Simulation summary

Within GW (G₀W₀@HSE06), Rb2ZnHgF6 in Fm-3m is found to have a computed Eg of 5.4 eV. Within GGA-PBEsol, tetragonal CuCsBr2 in No. 129 is found to have a computed minimum vertical band gap of 1.499 eV. Within r²SCAN, cubic NiTa7 in No. 229 (+2.25% biaxial strain parallel to (110), zero out-of-plane strain) is found to have a mean distance to the closest neighbouring atom of 2.831 Å, a minimum first-shell distance around Ta of 2.831 Å and a d_max from Ta to its first coordination shell of 2.873 Å. Within rev-vdW-DF2, monoclinic Pt2MoSe5Te in No. 8 (+0.75% strain applied along the [010] axis) is found to have a total energy per atom referenced to zero strain of 0.371 meV per atom and a uniaxial tensile stress (negative in compression) of 0.724 GPa. Within GGA-PBEsol, Ru2Pd3Pt3 in C222 (remark: without LO-TO splitting) is found to have a highest-frequency Γ mode without LO–TO splitting of 238 cm⁻¹. IrGeTe4 in P2/m was studied in DFT-LDA, where its near-Fermi-level density of states (DOS, window half-width ≈ 0.2 eV) equals 0.401 states/eV per atom. Sn3Se4 in P21/c was studied in r2SCAN+rVV10, where its ⟨dNN⟩ (Se site, 3-fold coordination) equals 2.788 Å. Within r²SCAN, Co3PtCu in R3m is found to have a ΔHf of 0.1 eV per atom. monoclinic PbS2O8 in No. 12 was studied in HSE, where its computed Eg equals 2.5 eV. Within HSE, monoclinic C3H9Br2IS in No. 15 (under an applied pressure of 2 GPa) is found to have a unit-cell edge length a of 14.42 Å, a c lattice constant of 14.09 Å, a density of 2.755 g cm⁻³, a mean distance to the closest neighbouring atom of 1.425 Å, a minimum first-shell distance around H of 1.084 Å and a d_max from H to its first coordination shell of 1.088 Å. In experiments on C3H9Br2IS (C2/c), a = 15.057, b = 9.757, c = 14.982 Å (single crystal, 293 K, single-crystal X-ray diffraction, on the paper's own axes). cubic TiYF6 in No. 225 was studied in r²SCAN, where its total magnetic moment per atom equals 0.1 μB per atom. Within HSE, triclinic Pd4Ni2Co6Fe3 in No. 1 is found to have a total magnetic moment per atom of 1.6 μB per atom.